When a sheet of monoclinic ordered MoS1.5Se0.5 (Pm, No. 6) (layer count 4) is calculated with DFT-LDA (remark: doubtful), the E_vac − E_CBM is 5.8 eV.
We ran GGA-PBE on the (010) surface of SnGeO4 (P21/c) (4.7 Å film) and found that its E_vac − E_CBM is 6.2 eV.
We ran GGA-PBEsol on the (11-20) rhombohedral ordered AgTa0.5Nb0.5O3 surface (R-3, No. 148) (film 10.9 angstroms in thickness) and found that its E_vac − E_CBM is 3.9 eV.
We ran PBE0@PBE on a sheet of BN (+1.6% in-plane biaxial strain) and found that its E_vac − E_CBM is 0.7 eV.
We ran GGA-PBEsol on the (11-20) rhombohedral ordered Mg0.5Cd0.25Zn0.25O surface (R-3m, No. 166) (film 6.1 angstroms in thickness) and found that its E_vac − E_CBM is 4.2 eV.
When a sheet of Pt2SSe3 (Pm) (2 layers) is calculated with DFT-LDA (remark: doubtful), the E_vac − E_CBM is 4.7 eV.
When the (10-10) trigonal MgCd2Zn3O6 surface (P31m, No. 157) (film 15.3 angstroms in thickness) is calculated with r²SCAN, the E_vac − E_CBM is 4.4 eV.
We ran GGA-PBE on a sheet of Bi3SbTe6 and found that its E_vac − E_CBM is 4.5 eV.
We ran HSE06@PBE on a sheet of monoclinic ordered GaTeCl0.5I0.5 (P2/m, No. 10) (layer count 2) and found that its E_vac − E_CBM is 3.8 eV.
When the (010) monoclinic ordered Hf0.5Zr0.5O2 surface (P21/m, No. 11) (film 5.4 angstroms in thickness) is calculated with HSE06@PBE, the E_vac − E_CBM is 2.0 eV.
We ran GGA-PBE on the (11-20) rhombohedral Ca2PI surface (R-3m, No. 166) (film 8.6 angstroms in thickness) and found that its E_vac − E_CBM is 2.4 eV.
We ran PW91+U on a (111) film of Li2Te (about 11 Å thick, with Na for the outermost Li) and found that its E_vac − E_CBM is 1.1 eV.
When the (110) surface of zinc-blende CdSe (F-43m) (12.9 Å film) is calculated with GGA-PBE, the E_vac − E_CBM is 4.3 eV. As measured, CdSe (P63mc) has an electron affinity of 4.95 eV (approximate value).
We ran DFT-LDA on the (11-20) rhombohedral ZnSiN2 surface (R3m, No. 160) (film 4.5 angstroms in thickness) and found that its E_vac − E_CBM is 4.8 eV.
We ran GGA-PBE on the (10-10) cinnabar-type CdTe surface (P3221, No. 154) (film 13.3 angstroms in thickness) and found that its E_vac − E_CBM is 3.5 eV. Experiment gives CdTe (zinc blende, F-43m) an electron affinity of 4.3 eV.
We ran r²SCAN on the (100) orthorhombic ordered Sn0.25Si0.75 surface (Pmma, No. 51) (film thickness: 7.9 Å, termination: H) and found that its E_vac − E_CBM is 3.7 eV.
We ran HSE06@PBE on the (100) surface of RbLiS (P4/nmm) (6.5 Å film) and found that its E_vac − E_CBM is 1.7 eV.
When the (100) surface of matlockite-type SrFBr (P4/nmm) (8.4 Å film) is calculated with HSE06@PBE, the E_vac − E_CBM is 1.4 eV.
We ran GGA-PBEsol on the (010) orthorhombic Sc2InN3 surface (Immm, No. 71) (film 9.2 angstroms in thickness) and found that its E_vac − E_CBM is 3.0 eV.
When a sheet of trigonal HfSSe (P3m1, No. 156) (1-layer slab) is calculated with DFT-LDA (remark: doubtful), the E_vac − E_CBM is 5.4 eV.
We ran GGA-PBE on the (11-20) rhombohedral ordered GaP0.5As0.25Sb0.25 surface (R3m, No. 160) (film 10.2 angstroms in thickness) and found that its E_vac − E_CBM is 4.1 eV.
We ran PBEsol+D3 on a F dopant on an O site (site 3 of 3) in a sheet of SbAsO4 (on 1 of 16 sublattice sites) (remark: doubtful) and found that its E_vac − E_CBM is 5.0 eV.
When the (101) surface of InTe (I4/mcm) (5.4 Å film) is calculated with r²SCAN, the E_vac − E_CBM is 4.0 eV.
When the (110) β-SiC surface (film thickness: 18.6 Å, termination: H) is calculated with vdW-DF, the E_vac − E_CBM is 3.4 eV.
When a sheet of orthorhombic AgBiOCl2 (Cmcm, No. 63) (1-layer slab) is calculated with HSE06@PBE, the E_vac − E_CBM is 3.5 eV.
When the (010) surface of SiO2 (Cc) (13.1 Å film) is calculated with LAK, the E_vac − E_CBM is 4.4 eV. Experimentally, SiO2 (amorphous) has an electron affinity of 0.9 eV (298 K).
We ran PBE+D3(BJ) on the (100) surface of beta-Ga2O3 (C2/m) (11.9 Å film) and found that its E_vac − E_CBM is 5.0 eV. Measurements on it find an electron affinity of 4 eV (single crystal, (100) face, photoemission spectroscopy).
When the (010) surface of BaNCSCl (P21/m) (9.1 Å film) is calculated with GGA-PBEsol, the E_vac − E_CBM is 1.8 eV.
We ran HSE06@PBE on the (100) orthorhombic Al3As2Sb surface (Imm2, No. 44) (film 4.1 angstroms in thickness) and found that its E_vac − E_CBM is 3.4 eV.
When a sheet of rhombohedral WSSe (R3m, No. 160) (1-layer slab) is calculated with DFT-LDA (remark: doubtful), the E_vac − E_CBM is 3.5 eV.
When the (010) monoclinic CaC2-II surface (film 4.1 angstroms in thickness) is calculated with GGA-PBEsol, the E_vac − E_CBM is 2.6 eV.
We ran r²SCAN on the (010) monoclinic ordered AlP0.2As0.6Sb0.2 surface (Cm, No. 8) (film 6.1 angstroms in thickness) and found that its E_vac − E_CBM is 5.0 eV.